DFT results

- Ru2CaSb2 (I4/mmm): HSE06 average volume per atom 21.4 Å³ per atom
- C49 TiSi2 (Cmcm), +3% uniaxial strain along [001]: r2SCAN+D3(BJ)-ATM average volume per atom 14.2 Å³ per atom [measured: unstrained TiSi2 (Fddd): volume = 14.14 Å³/atom (diffraction)]